DFT results

crystal, space group, case, method, result, measured
Mg4NiO5, R-3m, -, "harmonic phonons (r²SCAN+U, with PBEsol+U's Born charges)", "lowest optical phonon at Γ (negative if imaginary) by r2SCAN+U 43 cm⁻¹; highest phonon at Γ without the LO shift by r2SCAN+U 722 cm⁻¹; lowest phonon among the waves that double the cell (negative if imaginary) by r2SCAN+U 21 cm⁻¹; most imaginary phonon (negative, or 0 if there is none) by r2SCAN+U 0 cm⁻¹; top of the phonon spectrum by r2SCAN+U 726 cm⁻¹; mean phonon frequency by r2SCAN+U 386 cm⁻¹", -
Fe₂O₃, "C2/m, no. 12", element: Fe, "harmonic phonons (r²SCAN+U, with PBEsol+U's Born charges)", "lowest optical phonon at Γ (negative if imaginary) by r2SCAN+U 109 cm⁻¹; highest phonon at Γ without the LO shift by r2SCAN+U 714 cm⁻¹; lowest phonon among the waves that double the cell (negative if imaginary) by r2SCAN+U 67 cm⁻¹; most imaginary phonon (negative, or 0 if there is none) by r2SCAN+U 0 cm⁻¹; top of the phonon spectrum by r2SCAN+U 760 cm⁻¹; mean phonon frequency by r2SCAN+U 366 cm⁻¹", "Fe2O3 (corundum-type alpha, R-3c): highest zone-centre phonon 614 cm⁻¹ (powder, Raman)"
Mg3WO6, P21/c, -, "r²SCAN+U, harmonic", "lowest optical phonon at Γ (negative if imaginary) by r2SCAN+U -67 cm⁻¹; highest phonon at Γ without the LO shift by r2SCAN+U 812 cm⁻¹; lowest phonon among the waves that double the cell (negative if imaginary) by r2SCAN+U -61 cm⁻¹; most imaginary phonon (negative, or 0 if there is none) by r2SCAN+U -67 cm⁻¹; top of the phonon spectrum by r2SCAN+U 822 cm⁻¹", -
denningite-type MnO₅Te₂, -, -, "harmonic phonons (r²SCAN+U, with PBEsol+U's Born charges)", lowest optical phonon at Γ (negative if imaginary) by r2SCAN+U 34 cm⁻¹; mean phonon frequency by r2SCAN+U 326 cm⁻¹; zero-point energy by r2SCAN+U 60.6 meV per atom; top of the phonon spectrum by r2SCAN+U 769 cm⁻¹; root-mean-square displacement of O along one axis at 0 K by r2SCAN+U 0.0614 Å; mean force constant of O by r2SCAN+U 203 N/m, -
NpO₄Rb₂, "I4/mmm, no. 139", -, "harmonic phonons (r²SCAN+U, with PBEsol+U's Born charges)", "lowest optical phonon at Γ (negative if imaginary) by r2SCAN+U 81 cm⁻¹; highest phonon at Γ without the LO shift by r2SCAN+U 670 cm⁻¹; lowest phonon among the waves that double the cell (negative if imaginary) by r2SCAN+U 22 cm⁻¹; most imaginary phonon (negative, or 0 if there is none) by r2SCAN+U 0 cm⁻¹; top of the phonon spectrum by r2SCAN+U 764 cm⁻¹; mean phonon frequency by r2SCAN+U 247 cm⁻¹", -
CuLiO₂, "Fd-3m, no. 227", -, "harmonic phonons (r²SCAN+U, with PBEsol+U's Born charges)", "lowest optical phonon at Γ (negative if imaginary) by r2SCAN+U 189 cm⁻¹; highest phonon at Γ without the LO shift by r2SCAN+U 543 cm⁻¹; lowest phonon among the waves that double the cell (negative if imaginary) by r2SCAN+U 111 cm⁻¹; most imaginary phonon (negative, or 0 if there is none) by r2SCAN+U 0 cm⁻¹; top of the phonon spectrum by r2SCAN+U 566 cm⁻¹; mean phonon frequency by r2SCAN+U 361 cm⁻¹", -
La₂NpO₄S, "R-3m, no. 166", -, "harmonic phonons (r²SCAN+U, with PBEsol+U's Born charges)", "lowest optical phonon at Γ (negative if imaginary) by r2SCAN+U 90 cm⁻¹; highest phonon at Γ without the LO shift by r2SCAN+U 541 cm⁻¹; lowest phonon among the waves that double the cell (negative if imaginary) by r2SCAN+U -85 cm⁻¹; most imaginary phonon (negative, or 0 if there is none) by r2SCAN+U -85 cm⁻¹; top of the phonon spectrum by r2SCAN+U 555 cm⁻¹", -
CuOTl, "C2/c, no. 15", -, "r²SCAN+U, harmonic", "lowest optical phonon at Γ (negative if imaginary) by r2SCAN+U 20 cm⁻¹; highest phonon at Γ without the LO shift by r2SCAN+U 608 cm⁻¹; lowest phonon among the waves that double the cell (negative if imaginary) by r2SCAN+U 10 cm⁻¹; most imaginary phonon (negative, or 0 if there is none) by r2SCAN+U 0 cm⁻¹; top of the phonon spectrum by r2SCAN+U 614 cm⁻¹; mean phonon frequency by r2SCAN+U 198 cm⁻¹", -
CuNi₃O₄, "I4/mcm, no. 140", -, "harmonic phonons (r²SCAN+U, with PBEsol+U's Born charges)", "lowest optical phonon at Γ (negative if imaginary) by r2SCAN+U 158 cm⁻¹; highest phonon at Γ without the LO shift by r2SCAN+U 555 cm⁻¹; lowest phonon among the waves that double the cell (negative if imaginary) by r2SCAN+U 115 cm⁻¹; most imaginary phonon (negative, or 0 if there is none) by r2SCAN+U 0 cm⁻¹; top of the phonon spectrum by r2SCAN+U 583 cm⁻¹; mean phonon frequency by r2SCAN+U 316 cm⁻¹", -
La₂MnO₄, "P4₂/ncm, no. 138", element: O, "harmonic phonons (r²SCAN+U, with PBEsol+U's Born charges)", "lowest optical phonon at Γ (negative if imaginary) by r2SCAN+U 60 cm⁻¹; highest phonon at Γ without the LO shift by r2SCAN+U 642 cm⁻¹; lowest phonon among the waves that double the cell (negative if imaginary) by r2SCAN+U 25 cm⁻¹; most imaginary phonon (negative, or 0 if there is none) by r2SCAN+U 0 cm⁻¹; top of the phonon spectrum by r2SCAN+U 642 cm⁻¹; mean phonon frequency by r2SCAN+U 249 cm⁻¹", -
rock salt MnO, -, -, "harmonic phonons (r²SCAN+U, with PBEsol+U's Born charges)", "lowest optical phonon at Γ (negative if imaginary) by r2SCAN+U 240 cm⁻¹; highest phonon at Γ without the LO shift by r2SCAN+U 286 cm⁻¹; lowest phonon among the waves that double the cell (negative if imaginary) by r2SCAN+U 135 cm⁻¹; most imaginary phonon (negative, or 0 if there is none) by r2SCAN+U 0 cm⁻¹; top of the phonon spectrum by r2SCAN+U 532 cm⁻¹; mean phonon frequency by r2SCAN+U 267 cm⁻¹", "highest zone-centre phonon 262.1 cm⁻¹ (rock salt, paramagnetic, 300 K, inelastic neutron scattering)"